First-principles data

crystal, space group, system, functional, remark, result, observed
orthorhombic Cd3Y6Al2In, "Immm, #71", -, PBEsol, -, lowest q = 0 optical phonon frequency ν_opt (minus sign if imaginary) 34.60 cm-1, -
cubic Ir4N, "Pm-3m, #221", -, PBEsol, -, density of states N(E) averaged over approximately E_F ± 0.2 eV 1.394 states/eV per atom; Hill shear modulus 75.78 GPa; Hill-averaged Young's modulus 211.5 GPa; elastic tensor component C11 527.1 GPa; elastic tensor component C12 243.1 GPa; elastic tensor component C44 48.40 GPa, -
rhombohedral BeMg3S2Se2, "R3m, #160", -, r2SCAN, -, volume per atom 22.2 A^3/atom, -
rhombohedral ordered Ge0.375Si0.625, "R3m, #160", +0.8% strain applied along the [0001] axis, HSE06, -, theoretical energy band gap 0.97 eV, -
tetragonal Cr4Ir3Rh, "I4/mmm, #139", -, MS-PBEl, -, density of states N(E) averaged over approximately E_F ± 0.4 eV 0.932 states/eV per atom, -
monoclinic VF2Cl2, "P2/c, #13", external pressure of 4.5 GPa, HSE12, -, maximum site-projected spin moment 0.890 Bohr magnetons, -
rhombohedral SrCdAsI, "R-3m, #166", -, LDA, -, lowest q = 0 optical phonon frequency ν_opt (minus sign if imaginary) 29.50 cm-1, -
orthorhombic Mg2MoO5, "Cmcm, #63", -, r2SCAN0, -, theoretical energy band gap 4.09 eV, -
tetragonal CdAl2S4, "P-42m, #111", keeping the MgAl2S4 lattice, MACE-MPA-0 (machine-learned potential), without LO-TO splitting, highest phonon wavenumber at q = 0 (without LO–TO splitting) 456 cm-1, "unstrained CdAl2S4 (I-4): highest zone-centre phonon = 449 cm⁻¹ (single crystal, Raman scattering)"
orthorhombic YNiB2, "Amm2, #38", -, r2SCAN, without LO-TO splitting, highest phonon wavenumber at q = 0 (without LO–TO splitting) 1021 cm-1, -
tetragonal Zn2NF, "I4_1/amd, #141", -, LDA, -, volume per atom 10.7 A^3/atom, -
tetragonal LuZrGe, "P4/nmm, #129", -, LDA, -, density of states N(E) averaged over approximately E_F ± 0.2 eV 0.747 states/eV per atom, -
orthorhombic Ga3B2P5, "Imm2, #44", -, LDA, -, theoretical minimum direct energy gap 0.817 eV, -
ScAl4As5, I-4, -, r2SCAN, -, CBM effective mass 0.60 m_0, -
RbZnAlBr6, P312, -, PBEsol, -, CBM effective mass 0.35 m_0, -
Cs4Zn4AsP3, Imm2, -, r2SCAN, -, volume per atom 28.9 A^3/atom, -
monoclinic Fe2Ga2Ge, "C2/m, #12", -, optB86b-vdW, not the ground state, net spin moment 0.63 Bohr magnetons per atom, -
rhombohedral Ba2IrCu, "R3m, #160", external pressure of 1 GPa, HSE03+SOC, -, theoretical energy band gap 0.00 eV, -
BaSnTe, P-6m2, -, PBEsol, -, E_f -0.77 eV/atom, -
monoclinic SrZnTeO5, "C2/c, #15", -, evGW@r2SCAN, -, theoretical energy band gap 5.00 eV, -
trigonal CsLiSnF6, "P312, #149", keeping the CsLiTiF6 lattice, PBEsol, -, ε(0) 5.2, -
rhombohedral ordered Mg0.5Hg0.5S, "R-3m, #166", -, r2SCAN+D3(BJ), -, orientationally averaged effective hole mass (harmonic average) 1.093 m_0, -
fergusonite LaNbO4, -, -, optPBE-vdW, doubtful, volume per atom 14.5 A^3/atom, volume = 13.95 Å³/atom (diffraction)
trigonal Al3PAsSb, "P3m1, #156", +1.6% equibiaxial strain in (11-20), PBEsol, -, "lowest q = 0 optical phonon frequency ν_opt (minus sign if imaginary) 53.15 cm-1; mean κ_lat (T = 300 K) 26.34 W/m·K; κ_L (⊥ c, 300 K) 30.39 W/m·K; c-axis component of the lattice thermal conductivity tensor at room temperature 18.26 W/m·K; isotopically pure lattice thermal conductivity κ_pure at room temperature, averaged over x, y and z 26.70 W/m·K", -
rhombohedral ScIn3Se6, "R3, #146", -, RPA@r2SCAN, -, E_f -0.92 eV/atom, -
orthorhombic S, "Cmcm, #63", -, optB88-vdW, without LO-TO splitting, highest phonon wavenumber at q = 0 (without LO–TO splitting) 691 cm-1, "S (orthorhombic S8, Fddd): highest zone-centre phonon = 470 cm⁻¹ (powder, Raman)"
trigonal Ti2CN4, "P-3m1, #164", keeping the Hf2CN4 lattice, PBE0, -, theoretical minimum direct energy gap 3.209 eV, -
trigonal LiNbO3, -, +1% equibiaxial strain in (11-20), evGW@r2SCAN, -, theoretical minimum direct energy gap 5.966 eV, "unstrained LiNbO3 (R3c): smallest direct gap = 4.3 eV (single crystal, 298 K, direct transition)"
rhombohedral ordered In0.2Ga0.6Al0.2Sb, "R3m, #160", -1% equibiaxial strain in (0001), r2SCAN, -, volume per atom 29.8 A^3/atom, -
tetragonal IrRhPt10, "I4/mmm, #139", -, MACE-MPA-0 (machine-learned potential), -, E_f 0.01 eV/atom, -
hexagonal Hf5TiS6, "P-62m, #189", -1% equibiaxial strain in (0001), r2SCAN, -, strain perpendicular to the (0001) plane 0.682 %, -
tetragonal Y2AgGa, "P4/mmm, #123", keeping the Y2CuGa lattice, PBEsol+SOC, -, density of states N(E) averaged over approximately E_F ± 0.2 eV 0.711 states/eV per atom; avg. Fermi velocity v_F 3.349 10⁵ m/s, -